First-principles data

We ran r2SCAN+rVV10 on Sb2Te3 [P-3c1, trigonal] and found that its shear modulus is 7 GPa and its modulus of elasticity in tension is 19 GPa. When Sb2Te3 (R-3m) is measured, the shear modulus is 18 GPa (polycrystal, 300 K, resonant ultrasound) and the Young's modulus is 45 GPa (polycrystal, 300 K, resonant ultrasound).
When CuAu-ordered AlCuSe2 is calculated with r2SCAN+rVV10, the average volume per atom is 21.3 A^3/atom. Experimentally, AlCuSe2 (I-42d) has a volume of 21.54 Å³/atom (diffraction).
When B5LiTa4 [Cmcm, orthorhombic] is calculated with r2SCAN, the average volume per atom is 11.1 A^3/atom.
When As4RaSc8Se6 [P2/m, monoclinic] is calculated with r2SCAN, the density is 4.97 g/cm^3, the decomposition energy ΔEd (compound minus competing phases) is 29 meV/atom, the cohesive energy Ec is 5.00 eV atom⁻¹ and the DOS at EF is 0.28 per eV per atom.